crystal, space group, system, theory, remark, result, observed
Ga2AlAs3, #36, "ordering with Cmc21 symmetry, 33% of pairs unlike", GFN1-xTB (tight binding), -, volume per atom 23.2 Å³/atom, -
C4H9NO4Se, #7, at a pressure of 1.5 GPa, rVV10, -, hole conductivity effective mass (directional harmonic mean) 1.810 m_0, -
VCu3, #194, -, HSE06, not the ground state, magnetic moment 0.76 μB per atom, -
Sr2Ni4GeP3, Amm2, -, r²SCAN, -, D(E) averaged from about 0.2 eV below to about 0.2 eV above EF 0.546 states/eV per atom, -
HgZn4S2Te3, #160, (0001) plane strained biaxially by +0.5%, HSE06, -, calculated electronic band gap 0.32 eV, -
Ti6CoPd, #139, -, PBEsol, -, elastic stiffness constant C33 182.4 GPa; elastic stiffness constant C44 78.33 GPa; Poisson's ratio (Hill) 0.317; longitudinal wave velocity of the polycrystalline aggregate 6.007 km s⁻¹; polycrystalline shear wave velocity 3.108 km s⁻¹; Debye temperature (elastic) 418.6 K, -
TaTi4S6Se4, P3m1, -, r2SCAN+rVV10, -, D(E) averaged from about 0.4 eV below to about 0.4 eV above EF 0.326 states/eV per atom, -
Cd2HgZnTe4, #8, -, HSE06, -, volume per atom 33.7 Å³/atom, -
YSc2Pd3, #123, at a pressure of 2.5 GPa, mTASK, -, D(E) averaged from about 0.2 eV below to about 0.2 eV above EF 0.532 states/eV per atom, -
Cd6S2SeTe3, P3m1, -, SevenNet-l3i5 (machine-learned potential), -, ΔEf -0.52 eV/atom, -
palmierite-type Ba3Nb2O8, R-3m, -, r²SCAN, -, volume per atom 17.4 Å³/atom, volume = 17.29 Å³/atom (diffraction)
PbGe3O8, #12, uniaxial strain ε = -0.8% along [010], HSE06@PBE, -, calculated electronic band gap 2.17 eV, -
NbCo3NiAg, Cm, Cm order with 33% unlike pairs, r²SCAN, doubtful, configurational energy (R3m ordering taken as zero) 6.123 meV per atom, -
In3TiSn2O6, #12, "ordering with C2/m symmetry, 67% of pairs unlike", vdW-DF2, -, D(E) averaged from about 0.4 eV below to about 0.4 eV above EF 0.239 states/eV per atom; max. atomic spin moment ms 0.755 μ_B, -
Nb3Al2Mo4, #164, -, SCAN, -, D(E) averaged from about 0.2 eV below to about 0.2 eV above EF 0.574 states/eV per atom, -
SrLaAgSe3, C2/m, +0.75% biaxial strain in the (010) plane, PBEsol, -, calculated electronic band gap 0.79 eV, -
K2NiF4-type dicalcium silicate, -, at a pressure of 4 GPa, r²SCAN, -, hole conductivity effective mass (directional harmonic mean) 1.067 m_0, -
ordered Ge0.75Si0.25, #11, (001) plane strained biaxially by +2%, Tersoff (force field), -, energy difference ΔE with respect to the unstrained lattice 9.396 meV per atom; direction-averaged in-plane stress σip (positive for tension) 3.349 GPa, -
silver aluminum sulfide, #84, -, PET-MAD-S 1.6 (machine-learned potential), -, bulk modulus B 10 GPa, -
Ba3HfMn2O9, P-3m1, -, HSE06, -, calculated lowest direct band-gap energy E_dir 2.794 eV; max. atomic spin moment ms 2.937 μ_B, -
hexagonal Mn3Sn, #194, -, PBEsol, -, volume per atom 13.2 Å³/atom, volume = 15.77 Å³/atom (diffraction)
CsMg4Bi3, #123, -, TASK, -, electron effective mass 0.37 m_0, -
ordered Ge1.5Sn0.5C3, #160, -, GFN1-xTB (tight binding), -, volume per atom 11.4 Å³/atom, -
NbRu2In, #225, -, HSE12, doubtful, calculated electronic band gap 0.43 eV, -